Simulation summary

With mBEEF, we obtain for perovskite Ti$_{3}$AlC a mean atomic volume of 14.3 Å³ per atom.
Calculations on ZnAl$_{2}$O$_{4}$ spinel (-0.75% uniaxial strain parallel to [110]) with DFT-r2SCAN yield a mean atomic volume of 9.4 Å³ per atom. Experiment gives unstrained ZnAl2O4 (Fd-3m) a volume of 9.46 Å³/atom (diffraction).
With PET-MAD-S 1.6+D3(BJ) (machine-learned potential), we obtain for orthorhombic Cl$_{3}$F (Cmc2$_{1}$, No. 36) a mean atomic volume of 23.9 Å³ per atom.
With DFT-r2SCAN, we obtain for TaNb3N4O4 (P1) a mean atomic volume of 10.7 Å³ per atom.
Calculations on monoclinic Cd$_{2}$HgSe$_{3}$ (Cm, No. 8) with Stillinger-Weber (force field) yield a mean atomic volume of 27.8 Å³ per atom.
With SevenNet-0 (machine-learned potential), we obtain for tetragonal CrRh$_{4}$ (I4/m, No. 87) (+0.5% uniaxial strain parallel to [100]) a mean atomic volume of 13.8 Å³ per atom.
Calculations on tetragonal PdAuAgSn (I$\bar{4}$m2, No. 119) with optPBE-vdW yield a mean atomic volume of 18.7 Å³ per atom.
With r²SCAN+SOC, we obtain for hexagonal Zr$_{4}$C$_{2}$AsSe (P$\bar{6}$m2, No. 187) a mean atomic volume of 16.5 Å³ per atom.
Calculations on hexagonal Ga$_{2}$S$_{3}$ (P6$_{1}$, No. 169) (+1% biaxial strain parallel to (0001)) with DFT-r2SCAN yield a mean atomic volume of 22.3 Å³ per atom. As measured, unstrained Ga2S3 (Cc) has a volume of 21.34 Å³/atom (294 K, diffraction).
With rVV10, we obtain for triclinic SO$_{2}$ (P1, No. 1) (pressurized to 2 GPa) a mean atomic volume of 15.4 Å³ per atom. In the lab, SO2 (Aea2) at ambient pressure shows a volume of 18.45 Å³/atom (143 K, diffraction).
With DFT-r2SCAN, we obtain for cubic Ta$_{3}$Rh (Pm$\bar{3}$n, No. 223) a mean atomic volume of 17.0 Å³ per atom.
Calculations on Au2Al (Fm-3m) with DFT-HSE06 yield a mean atomic volume of 18.5 Å³ per atom.
With optB86b-vdW, we obtain for AuIn2 (I4/mcm) a mean atomic volume of 22.4 Å³ per atom. Experimentally, AuIn2 (Fm-3m) has a volume of 22.91 Å³/atom (diffraction).
Calculations on cubic Mn$_{3}$ZnC (Pm$\bar{3}$m, No. 221) (-2.4% biaxial strain parallel to (110)) with MACE-MPA-0 (machine-learned potential) yield a mean atomic volume of 11.2 Å³ per atom.
With DFT-HSE06, we obtain for LiCu2BiS4 (I-42m) (-0.75% biaxial strain in the (001) plane) a mean atomic volume of 20.9 Å³ per atom.
With r²SCAN+D3(BJ), we obtain for rhombohedral V$_{2}$CSe$_{2}$ (R$\bar{3}$m, No. 166) a mean atomic volume of 14.9 Å³ per atom.
With mBEEF, we obtain for AlB2-type CaSi$_{2}$ a mean atomic volume of 20.4 Å³ per atom. Experiment gives CaSi2 (P-3m1) a volume of 22.25 Å³/atom (diffraction).
With DFT-HSE06, we obtain for BiCuO2 (P63/mmc) a mean atomic volume of 17.2 Å³ per atom.
Calculations on NaCl-type CrC with optB88-vdW yield a mean atomic volume of 8.7 Å³ per atom.
With SevenNet-l3i5+D3(BJ) (machine-learned potential), we obtain for rhombohedral YGaCO (R$\bar{3}$m, No. 166) a mean atomic volume of 13.6 Å³ per atom.
With DFT-HSE06, we obtain for Au2In2Sb (P-3m1) a mean atomic volume of 24.2 Å³ per atom.
Calculations on tetragonal HfTiSb (P4/nmm, No. 129) with DFT-PBEsol yield a mean atomic volume of 19.6 Å³ per atom.
With DFT-HSE06, we obtain for rhombohedral Sb$_{3}$GaAlN$_{5}$ (R3m, No. 160) a mean atomic volume of 15.1 Å³ per atom.
With DFT (LDA), we obtain for triclinic Ga$_{4}$AlAs$_{4}$N (P1, No. 1) a mean atomic volume of 19.3 Å³ per atom.